Computed values

trigonal AlGa2In3P6 (space group P3m1, trigonal), neutral Va_{Ga} defect (site 1 of 2), relative to the pure elements, supercell of 36 atoms by PBE+D4 (remark: doubtful: it includes the strain energy of another functional's geometry) => defect formation energy 4.58 eV
cinnabar-type HgSe(10-10) surface (space group P3_121, trigonal), 13.5 Å slab by DFT-PBEsol => γ_surf 0.34 J/m^2
rhombohedral Si5CGe4 (space group R3m, rhombohedral) by PET-OMAD-S (machine-learned potential) => atomic volume 18.8 Å³ per atom
orthorhombic SnGe(1 0 0) surface (space group Fmmm, orthorhombic), 11.0 Å slab by r2SCAN+SOC (remark: doubtful: it includes the strain energy of another functional's geometry) => γ_surf 0.44 J/m^2
TiNb2MoSi8 (space group C222), Ge substituting for Si (next to 1 Mo, 3 Nb, 9 Si and 1 Ti), 1 in 16 by DFT-r2SCAN => a 8.381 Å, unit cell dimension b 8.618 Å, c 4.741 Å, average distance from the dopant site to its 14 nearest neighbors 2.852 Å, per-atom volume change ΔV/V0 0.795 %
trigonal Mo2SeTe3 (space group P3m1, trigonal), Bi_{Se} defect, 1/4 substitution by rVV10 => computed largest spacing between adjacent energy levels near the Fermi level 0.218 eV, computed electronic gap between occupied and empty levels 0.000 eV
tetragonal TiHfSr2O6 (space group I4/m, tetragonal), Nb_{Ti} defect, 1/4 substitution by DFT-PBEsol (remark: doubtful) => total magnetization of the cell 0.254 Bohr magnetons, largest atomic spin magnetic moment 0.037 Bohr magnetons
beta-Ge3N4, neutral Va_{Ge} defect, 28-atom supercell by DFT-PBEsol => average displacement of first-nearest-neighbor atoms away from the defect site 0.021 Å, maximum host-atom displacement 0.236 Å
orthorhombic In3PAs2(0 1 0) surface (space group Imm2, orthorhombic), 19.0 Å slab by DFT-HSE06 => computed smallest valence-to-conduction band gap at the same k-point 1.398 eV; vs observed: bulk In3PAs2 (alloy, F-43m): band gap 0.7 eV (0 K, transmission edge and photoluminescence)
molybdenite (MoS2) (space group P6_3/mmc, hexagonal), neutral Va_{Mo} defect, 24-atom supercell at +2.4% equibiaxial strain parallel to (0001), Mo-rich growth conditions by PET-OMat-S (machine-learned potential) (remark: doubtful: it includes the strain energy of another functional's geometry) => defect formation energy 6.34 eV
rhombohedral TiZrC2 (space group R-3m, rhombohedral), Hf_{Ti} defect, 1/7 substitution by DFT-PBEsol => a 3.196 Å, c 15.59 Å, average distance from the dopant site to its 6 nearest neighbors 2.258 Å, per-atom volume change ΔV/V0 1.617 %
trigonal Zr2HfCN2 (space group P3m1, trigonal), Pb_{Zr} defect (next to 6 N), 1/8 substitution by DFT-PBEsol => a 3.276 Å, c 7.992 Å, average distance from the dopant site to its 6 nearest neighbors 2.455 Å, per-atom volume change ΔV/V0 3.420 %
trigonal Al3InY2Sc3N9 (space group P31m, trigonal) by DFT-PBEsol => density 5.293 g/cm³, mean nearest-neighbour (NN) spacing 2.169 Å, a 5.456 Å, c 7.722 Å, mean In–neighbor distance (6 nearest neighbors) 2.329 Å, mean Y–neighbor distance (6 nearest neighbors) 2.339 Å
trigonal GeSi2 (space group P-3m1, trigonal), C_{Ge} defect, 1/8 substitution by DFT-PBE => computed electronic gap between occupied and empty levels 0.111 eV
trigonal Nb2Ta2Sr5O15 (space group P-3m1, trigonal) by DFT-PBEsol => atomic volume 13.1 Å³ per atom
trigonal ZnMgO2(11-20) surface (space group P3m1, trigonal), 9.8 Å slab by DFT-PBEsol => E_vac − E_VBM 5.73 eV